HSE06 gives Na$_2$SrBe$_2$F$_8$ in R$\bar{3}$m (strained +3.6% in shear between [11$\bar{2}$0] and [1$\bar{1}$00]) a theoretical direct gap E$_g$,dir of 9.510 eV, a ΔE vs. the undeformed cell of -3.611 meV atom⁻¹ and a τ of 0.498 GPa. LDA gives Ir$_5$Al in P4/mmm a DOS near E$_F$ (about ±0.2 eV) of 1.155 states/eV per atom. HSEsol predicts that Hf$_2$RuAl$_3$ in P6$_3$/mmc (uniaxial [11$\bar{2}$0] strain of +3.6%) has a theoretical E$_{gap}$ of 0.00 eV. PBEsol+D3(BJ)-ATM predicts that CaOF in C2/m has a min. optical phonon freq. at Γ (imag. as negative) of 145.5 cm^-1, an average electronic part of the relative permittivity of 2.769 and a polarization-averaged long-wavelength refractive index of 1.664. HSE06 gives SnC$_2$N$_4$ in Pn$\bar{3}$m a volumetric mass density of 1.715 g/cm3, an avg. NN distance r$_{NN}$ of 1.308 angstrom, an a-axis length of 7.274 angstrom and a mean distance between the tin site and the 4 closest atoms of 1.948 angstrom. HSE06 gives MgSbAlTe$_4$ in I$\bar{4}$ a theoretical E$_{gap}$ of 0.59 eV. OFR2 predicts that CrCo$_2$Ge in P4/mmm ((110)-plane biaxial strain: +1.6%, cell clamped out of plane) has a total magnetic moment per atom of 1.00 Bohr magnetons per atom. vdW-DF2 gives ZnWO$_4$ in I4$_1$/a (remark: doubtful: it includes the strain energy of another functional's geometry) a heat of formation of -2.25 eV/atom. Experiment gives ZnWO4 (P2/c) a formation enthalpy of -1231 kJ/mol (298 K, Kubaschewski's thermochemical tables). LAK predicts that Pd3Sn in Fm-3m has a DOS near E$_F$ (about ±0.2 eV) of 0.418 states/eV per atom and an avg. Fermi velocity v$_F$ of 8.556 10⁵ m/s. r²SCAN predicts that TaCo$_3$ in R$\bar{3}$m has a DOS near E$_F$ (about ±0.4 eV) of 0.889 states/eV per atom. PBEsol predicts that LaGa2 in P6/mmm (+2% uniaxial strain along [1-100], other dimensions held) has a theoretical E$_{gap}$ of 0.00 eV. Experimentally, unstrained LaGa2 (P6/mmm) has a band gap of 0 eV (a metal, no gap). PBEsol gives Nb$_2$Ni$_2$GeSi in Pmc2$_1$ a cell volume per atom of 13.6 Å³/atom.